Crystal, Space group, Case, Theory, Remark, Result, measured
Ni2Sc2Sn, "P4/mbm, no. 127", -, r2SCAN, -, volume 16.9 Å³/atom, volume = 17.00 Å³/atom (diffraction)
Ga3InS3Se, "P3m1, no. 156", "-3% [0001] uniaxial strain, lateral dimensions fixed", PBEsol+D3(BJ), -, calculated band gap 0.94 eV, -
As3Ga4P, "Pc, no. 7", +1% (010) biaxial strain, r2SCAN, -, mean electron mass 0.07 m_e, "GaP0.25As0.75 (alloy, F-43m): electron mass = 0.15 m_e (5.7e+18 carriers per cm³, 300 K, n-type, reflectivity and Faraday rotation)"
C4Nb3Ta2Ti3, "P3m1, no. 156", +2.4% (0001) biaxial strain, r2SCAN, -, "density of states within about 0.4 eV of the Fermi level 0.672 states/eV per atom; energy relative to the unstrained cell 22.46 meV/atom; mean in-plane stress, positive in tension 10.46 GPa", -
w-BN, "P6_3mc, no. 186", -2.25% (0001) biaxial strain, PET-OMat-S (machine-learned potential), -, volume 5.7 Å³/atom, unstrained BN (F-43m): volume = 5.91 Å³/atom (diffraction)
Fe3Ni8Pt, "C2/m, no. 12", -, PBEsol, -, net moment 1.19 μB/atom, -
cubic AlP, -, -, LDA, without LO-TO splitting, top optical phonon 441 cm-1, zone-centre TO phonon = 54.6 meV (300 K)
Al2HfO6Pb, "P4/mmm, no. 123", P = 6 GPa, GW (G₀W₀@PBEsol), -, calculated band gap 3.45 eV, -
BiSb, "F-43m, no. 216", -, PBE, -, density of states within about 0.2 eV of the Fermi level 0.493 states/eV per atom; energy relative to the R3m structure 236.3 meV/atom, -
cubic GaP, -, "+2.4% equibiaxial strain in (001), other strain components zero", GW (G₀W₀@PBE), -, calculated band gap 1.90 eV, unstrained GaP (F-43m): band gap = 2.26 eV (approximate)
Hf2N2O, "C2/c, no. 15", -2% (001) biaxial strain, HSE06, -, calculated smallest direct gap 3.285 eV, -
FeNiPt2, "P4/mmm, no. 123", -, PBEsol, doubtful: it includes the strain energy of another functional's geometry, energy of formation -0.17 eV/atom, -